Simulation summary

K2PtC2 (P-3m1), +1.8% shear strain between [11-20] and [1-100] by DFT (PBE) => average nearest-neighbour interatomic distance 2.123 angstrom, minimum first-shell coordination distance d_min of Pt 1.972 angstrom, distance from platinum to the furthest atom in its first coordination sphere 1.972 angstrom
silicon-III by TPSS => atomic volume 18.2 Å³ per atom [experimental value: volume = 18.26 Å³/atom (diffraction)]
MoReSe4, ultrathin sheet, biaxial strain ε_∥ = -0.75% by DFT (PBEsol) => work function Φ 4.32 eV
GaAlN2O8 (C2), +1.6% biaxial strain in the (001) plane by GW (G0W0 from PBE) => theoretical minimum vertical band gap 6.943 eV
HfSnSSe3 (P3m1) by DFT (PBEsol) => hole effective mass (harmonic mean over directions) 0.561 m_0
PbHgSeTe (P4/mmm), under an applied pressure of 2 GPa by DFT (PBEsol) => unit-cell edge length a 4.319 angstrom, c-axis length 5.849 angstrom, ρ 9.350 g/cm³, average nearest-neighbour interatomic distance 2.924 angstrom, minimum first-shell coordination distance d_min of Hg 2.924 angstrom, distance from mercury to the furthest atom in its first coordination sphere 3.054 angstrom
Hf2ZrVO8 (Pmm2) by MACE-MPA-0 (machine-learned potential) (remark: without LO-TO splitting) => highest optical phonon frequency at Γ 672 cm⁻¹
AlGaNP (Pm), shear strain of +2.25% between the [001] and [100] directions by DFT (PBE) => energy relative to the unstrained structure 1.263 meV/atom, tangential stress 1.139 GPa
WMoSe4, ultrathin sheet, biaxial strain ε_∥ = +1% by DFT (PBE) => theoretical energy gap 1.50 eV
Fe4STe3 (Pmm2), -1% biaxial strain in the (100) plane by DFT (PBEsol) => distance from tellurium to the furthest atom in its first coordination sphere 2.555 angstrom, strain along the (100) plane normal 0.490 %
GeBi2Te4 (R3m), +3% biaxial strain in the (0001) plane by GFN1-xTB (tight binding) => atomic volume 28.9 Å³ per atom [experimental value: unstrained GeBi2Te4 (R-3m): volume = 29.61 Å³/atom (diffraction)]
tantalum pentoxide (I4/mmm), under an applied pressure of 2 GPa by DFT (PBEsol) => atomic volume 18.6 Å³ per atom [experimental value: Ta2O5 (Pmmm) at ambient pressure: volume = 12.73 Å³/atom (diffraction)]
In2Ga2AlAs5 (R3m) by PET-OMat-S (machine-learned potential) => atomic volume 26.1 Å³ per atom
Na3Ag2 (P4/mmm), +4.5% shear strain between [100] and [001] by DFT (PBE) => electronic DOS in a window of about ±0.2 eV centered on the Fermi energy 0.283 states/eV per atom
NaThCuS3 (Cmcm) by optB86b-vdW => theoretical energy gap 1.93 eV
rocksalt indium nitride (Fm-3m), lattice fixed to that of ZrN by DFT (r2SCAN) => polycrystalline shear modulus in the Voigt-Reuss-Hill approximation 126.5 GPa, Hill-averaged Young's modulus 320.9 GPa, single-crystal elastic constant C11 374.9 GPa, single-crystal elastic constant C12 159.3 GPa, single-crystal elastic constant C44 140.7 GPa
AgAlOSe (Pmm2), under an applied pressure of 1 GPa by PBE+D3(BJ) (remark: doubtful) => electronic DOS in a window of about ±0.2 eV centered on the Fermi energy 0.132 states/eV per atom
CsRbSiBrI5 (Imm2), +2.4% biaxial strain in the (001) plane, other dimensions held by DFT (PBEsol) (remark: doubtful) => hole effective mass (harmonic mean over directions) 0.875 m_0
Pb2SeTe (R-3m) by PBE0 => theoretical energy gap 1.43 eV [experimental value: PbSe0.5Te0.5 (alloy, Fm-3m): band gap = 0.3 eV (300 K, optical gap)]
vacancy-ordered double perovskite cesium hafnium chloride, +3% (110) biaxial strain, out-of-plane dimension fixed by DFT (PBEsol) (remark: doubtful) => hole effective mass (harmonic mean over directions) 2.071 m_0
α-tin monoxide by r2SCAN+rVV10 => atomic volume 17.2 Å³ per atom [experimental value: volume = 17.48 Å³/atom (diffraction)]
SnHf6Ge7 (C2/m) by DFT (r2SCAN) => electronic DOS in a window of about ±0.4 eV centered on the Fermi energy 0.506 states/eV per atom
MoTiTe4 (P4/mmm) by DFT (PBEsol) => unit-cell edge length a 4.738 angstrom, c-axis length 6.666 angstrom, ρ 7.258 g/cm³, average nearest-neighbour interatomic distance 2.884 angstrom, minimum first-shell coordination distance d_min of Ti 2.915 angstrom, distance from titanium to the furthest atom in its first coordination sphere 2.915 angstrom
CsCl-type MgPd by PET-MAD-S 1.6 (machine-learned potential) => atomic volume 15.7 Å³ per atom [experimental value: volume = 15.19 Å³/atom (diffraction)]
In3Ga3As5Sb (Cm) by PET-MAD-S 1.6 (machine-learned potential) => atomic volume 26.5 Å³ per atom
Hf2SSeTe2 (Cm), -3% biaxial strain in the (100) plane, other dimensions held by DFT (LDA) => electronic DOS in a window of about ±0.4 eV centered on the Fermi energy 0.261 states/eV per atom
La2FeTiS6 (Fm-3m) by DFT (PBEsol) (remark: doubtful) => electronic DOS in a window of about ±0.2 eV centered on the Fermi energy 0.246 states/eV per atom
VTaC2 (R-3m) by DFT (PBE) => atomic volume 10.2 Å³ per atom
Mg2SnGeO6 (R3), biaxially strained by -0.5% in the (0001) plane by MACE-MPA-0 (machine-learned potential) => energy relative to the unstrained structure 0.630 meV/atom, avg. in-plane stress (+ = tension) -1.859 GPa
Mg3SnSi2N6 (P31m), biaxially strained by +2% in the (11-20) plane by DFT (PBE) => energy relative to the unstrained structure 7.811 meV/atom, avg. in-plane stress (+ = tension) 5.182 GPa
A15 V3Pt (Pm-3n), biaxially strained by -1.5% in the (110) plane by MEAM (force field) => energy relative to the unstrained structure 4.710 meV/atom, avg. in-plane stress (+ = tension) -3.654 GPa
1T-HfSe2 (P-3m1), -1.5% uniaxial strain along [11-20], other dimensions held by rev-vdW-DF2 => energy relative to the unstrained structure 2.295 meV/atom, uniaxial stress (tension positive) -2.004 GPa